r2SCAN gives the (210) facet of HfPd (Pm-3m) a surface energy γ of 1.85 J/m2. r2SCAN predicts that Ti₂Au₂C (P-3m1) has a cell volume per atom of 14.7 Å³/atom. r2SCAN gives CoSi₄ (R-3m) a cell volume per atom of 15.0 Å³/atom. r2SCAN+rVV10 gives Pb₇TcS₂₄ (Cm) an E_f of -0.23 eV atom⁻¹. HSE06 gives GaAlTe₃ (Cc) a calculated smallest valence-to-conduction band separation at the same k-point of 1.84 eV and a calculated band gap in the presence of spin-orbit coupling of 1.46 eV. HSEsol predicts that Li₂ZrI₆ (P4₂/mnm) has a cell volume per atom of 33.8 Å³/atom. r2SCAN predicts that ScPt₄In (Amm2) has a cell volume per atom of 16.4 Å³/atom. r2SCAN predicts that LaRu₂ZnP (P4/nmm) has a net magnetization of 0.00 μ_B/atom. Measurements on InAs (ZnS type, F-43m) find a formation enthalpy of -57.7 kJ/mol, or -0.299 eV/atom (298 K). r2SCAN+rVV10 gives InAs (P42/mnm) an E_f of -0.28 eV atom⁻¹. r2SCAN+rVV10 gives AuRuTe₄ (P2/m) a net magnetization of 0.00 μ_B/atom. PBEsol predicts that TiRh₃Ga₂ (Cmmm) has an E_f of -0.80 eV atom⁻¹. r2SCAN gives Ni₂ZnGe₃ (R-3m) a net magnetization of 0.00 μ_B/atom. r2SCAN predicts that Cd2Rh2O7 (Fd-3m) has a B_0 of 172 GPa. r2SCAN gives Pd₆InBi₁₁ (C2) a B_0 of 81 GPa. r2SCAN+D4 gives La₄Bi₂Te₃ (P-3m1) a net magnetization of 0.00 μ_B/atom. r2SCAN predicts that K₆Li₄Ba₅Mg₅H₃₀ (R3m) has a cell volume per atom of 13.9 Å³/atom. r2SCAN predicts that the (0001) surface of Ac2Pd6Si (P-3m1) has a surface energy γ of 0.90 J/m2. r2SCAN predicts that the (150) facet of CrNiB₃ (Cmcm) has a surface energy γ of 2.16 J/m2. r2SCAN gives ThPt3 (P63/mmc) a B_0 of 186 GPa. HSE06 gives Mg₂Al₂O₅ (Pmma) a cell volume per atom of 9.3 Å³/atom. r2SCAN+rVV10 gives chalcopyrite silver aluminum telluride a shear modulus of 17 GPa and a Young modulus of 46 GPa. r2SCAN gives NiGeSb₂ (P2₁/c) a calculated band gap of 0.00 eV. r2SCAN predicts that TaW₃Mo₁₆N₁₀ (Imm2) has a shear modulus of 97 GPa and a Young modulus of 263 GPa. r2SCAN gives ThCr2Si2-type LaCo₂Si₂ a largest site-resolved magnetic moment of 0.77 μB, a magnetization of 0.00 T, a magnitude of the spin polarisation P at the Fermi energy of 0.00 % and a FM stabilisation energy against the most favourable competing order of -11 meV per magnetic atom. r2SCAN predicts that Ta2NbCo3Si3 (Amm2) has a shear modulus of 130 GPa and a Young modulus of 327 GPa. r2SCAN+rVV10 predicts that Os₂TaAl (Fm-3m) has a net magnetization of 0.00 μ_B/atom. r2SCAN+rVV10 predicts that Ag2HgCl4 (Fd-3m) has a density ρ of 5.36 g cm⁻³, an energy relative to competing phases of 31 meV/atom and a cohesive energy (E_coh) of 2.48 eV atom⁻¹. PBEsol gives RaCd30S31 (R-3) a shear modulus of 36 GPa and a Young modulus of 93 GPa. r2SCAN+rVV10 gives FrTh₂As₃ (P-3m1) an E_f of -1.29 eV atom⁻¹. an optimally tuned hybrid with spin-orbit coupling gives Tl₅GaS₄ (Pmmn) a calculated band gap of 1.47 eV. r2SCAN gives NaZrSb (P4/nmm) (remark: the magnetic order is undecided) a net magnetization of 0.12 μ_B/atom. Experiment gives CaSnO3 (R-3) a band gap of 4.4 eV (powder, optical absorption). Experiment gives CaSnO3 (perovskite type, Pnma) a density of 5.572 g/cm³ (X-ray cell volume). B3LYP gives ilmenite-type calcium stannate a calculated smallest valence-to-conduction band separation at the same k-point of 5.18 eV, a calculated band gap in the presence of spin-orbit coupling of 4.93 eV, a density ρ of 5.02 g cm⁻³ and an energy relative to competing phases of -14 meV/atom.